Simulation summary

CdInSbSe, (11-20) film, approximately 9 Å thick, indexed in the unit cell of the ordered structure / PBEsol / calculated electronic band gap 1.1 eV
Bi2OS2 (space group P4/nmm, #129) / HSE06+D3(BJ) / calculated electronic band gap 1.3 eV; vs experimental value: band gap = 0.99 eV (tetragonal layered, CeOBiS2 type, powder, diffuse reflectance)